TiO<sub>2</sub> (titanium(IV) oxide) (P4<sub>2</sub>/mnm, #136) (using the SnO<sub>2</sub> cell parameters) was studied in rigid-ion Morse (force field), where its bulk modulus B equals 108 GPa. As measured, unstrained TiO2 (rutile, P42/mnm) has a bulk modulus of 209 GPa (ultrasonic). zinc-blende niobium(III) nitride was studied in DFT (PBE), where its bulk modulus B equals 227 GPa. Experiment gives NbN (hexagonal epsilon, P63/mmc) a bulk modulus of 373 GPa (ceramic, 300 K, ultrasonic measurements). Li<sub>2</sub>Mg<sub>2</sub>CO (R3m, #160) was studied in DFT (PBEsol), where its bulk modulus B equals 78 GPa. GaAlAs<sub>2</sub> (P3m1, #156) was studied in DFT (PBEsol), where its bulk modulus B equals 71 GPa. Sc<sub>2</sub>InAlO<sub>6</sub> (R3, #146) was studied in DFT (PBE), where its bulk modulus B equals 174 GPa. Within PET-OMat-S (machine-learned potential), Ba2CoZnS4 (P4/mmm) is found to have a bulk modulus B of 34 GPa. NaAgSe (P4/nmm) was studied in DFT (PBEsol), where its bulk modulus B equals 40 GPa. Within PET-OMAD-S (machine-learned potential), Zn4Te3S (Cc) (P1 order with 42% unlike pairs) is found to have a bulk modulus B of 53 GPa. InGaAlAs<sub>3</sub> (P3m1, #156) was studied in GFN1-xTB (tight binding), where its bulk modulus B equals 60 GPa. GaBSb2 (P3m1) was studied in DFT (PBEsol), where its bulk modulus B equals 69 GPa. Within DFT (PBEsol), Fe<sub>2</sub>Co<sub>3</sub>Pt<sub>3</sub> (Fmmm, #69) is found to have a bulk modulus B of 233 GPa. Zn<sub>3</sub>HgSTe<sub>3</sub> (Pmm2, #25) was studied in DFT-LDA, where its bulk modulus B equals 58 GPa. Within MACE-MPA-0 (machine-learned potential), BaCaNb<sub>2</sub>O<sub>6</sub> (P4/mmm, #123) is found to have a bulk modulus B of 170 GPa. Within PET-OMat-S (machine-learned potential), α-aluminium is found to have a bulk modulus B of 76 GPa. In the lab, Al (Fm-3m) shows a bulk modulus of 70 GPa (approximate). Within PET-OMat-S (machine-learned potential), Hf<sub>6</sub>BSn<sub>2</sub> (P-62m, #189) is found to have a bulk modulus B of 117 GPa. In<sub>5</sub>AlSb<sub>6</sub> (Cm, #8) was studied in SevenNet-0 (machine-learned potential), where its bulk modulus B equals 39 GPa.